{"compound": "Pd₅Pt", "space_group": "#187", "system": "on the lattice of PtAg5", "method": "HSE06", "DOS within ~0.2 eV of E_F [states/eV per atom]": 1.803}
{"compound": "BiBaNa", "space_group": "#216", "method": "PBEsol+D3(BJ)", "incompressibility [GPa]": 24}
{"compound": "Li₂GeSe₂Te", "space_group": "#44", "system": "+3% biaxial strain in the (001) plane", "method": "SevenNet-0 (machine-learned potential)", "strain energy [meV/atom]": 4.031, "mean biaxial stress (tension positive) [GPa]": 0.815}
{"compound": "MgCu2Sn", "space_group": "P4/mmm", "method": "PBEsol", "minimum optical phonon frequency ω_min at the Γ point (imaginary modes negative) [1/cm]": 59.06}
{"compound": "Zr₄GeC₂S", "space_group": "#187", "method": "PBEsol", "E_f [eV/atom]": -1.20}
{"compound": "Al₂InZnSr", "space_group": "#44", "method": "PET-OMAD-S (machine-learned potential)", "isotropic shear modulus μ (Hill approximation) [GPa]": 33.59, "Young's modulus (Voigt–Reuss–Hill average) [GPa]": 82.89, "VRH Poisson's ratio": 0.234, "longitudinal wave speed c_L in a polycrystal [km s⁻¹]": 4.468, "isotropic aggregate V_S [km s⁻¹]": 2.634, "Debye temperature Θ_D from the average sound velocity [K]": 309.8}
{"compound": "SnInZn₄Zr₆", "space_group": "#139", "method": "PET-OMAD-S (machine-learned potential)", "average volume per atom [A^3/atom]": 18.9}
{"compound": "V₂TiZrO₈", "space_group": "#1", "method": "MVS", "DOS within ~0.4 eV of E_F [states/eV per atom]": 0.302, "spin polarization around the Fermi energy [%]": 99.53, "largest atomic spin magnetic moment [Bohr magnetons]": 1.053}
{"compound": "TiCl₄", "space_group": "#121", "method": "PBEsol0", "theoretical minimum direct energy gap [eV]": 5.633}
{"compound": "NbCo2Zn", "space_group": "Fm-3m", "system": "+2.4% biaxial strain in the (001) plane", "method": "r²SCAN", "DOS within ~0.2 eV of E_F [states/eV per atom]": 0.491, "average Fermi velocity [10⁵ m/s]": 2.705, "spin polarization around the Fermi energy [%]": 64.61, "largest atomic spin magnetic moment [Bohr magnetons]": 0.793, "strain energy [meV/atom]": 10.37, "mean biaxial stress (tension positive) [GPa]": 5.174}
{"compound": "TiSnO₃", "space_group": "#11", "system": "+2.4% biaxial strain in the (010) plane", "method": "mBJ", "theoretical energy gap [eV]": 2.33, "lab value": "unstrained TiSnO3 (R-3): band gap = 1.82 eV (powder, diffuse reflectance)"}
{"compound": "CuPt₂W", "space_group": "#123", "system": "-0.75% biaxial strain in the (100) plane", "method": "EAM (force field)", "remark": "without LO-TO splitting", "highest optical phonon frequency at Γ [1/cm]": 202}
{"compound": "Rb2SiH6", "space_group": "Fm-3m", "method": "PBEsol", "remark": "without LO-TO splitting", "highest optical phonon frequency at Γ [1/cm]": 1745, "lab value": "highest zone-centre phonon = 1742 cm⁻¹ (powder, Raman)"}
{"compound": "Pd₂ZrCeSb₂", "space_group": "#12", "system": "+3% uniaxial strain along [11-20]", "method": "PBEsol+SOC", "largest atomic spin magnetic moment [Bohr magnetons]": 0.609, "maximum absolute local orbital moment [Bohr magnetons]": 0.574}
{"compound": "PdSr₃Ba₂", "space_group": "#71", "method": "PET-OMAD-S (machine-learned potential)", "isotropic shear modulus μ (Hill approximation) [GPa]": 8.65, "Young's modulus (Voigt–Reuss–Hill average) [GPa]": 21.09, "VRH Poisson's ratio": 0.219, "longitudinal wave speed c_L in a polycrystal [km s⁻¹]": 2.528, "isotropic aggregate V_S [km s⁻¹]": 1.516, "Debye temperature Θ_D from the average sound velocity [K]": 138.0}
{"compound": "ScKS₂", "space_group": "#164", "method": "r²SCAN", "minimum optical phonon frequency ω_min at the Γ point (imaginary modes negative) [1/cm]": 98.96, "average ε_∞": 5.046, "directionally averaged long-wavelength refractive index": 2.246, "n_e − n_o": -0.351}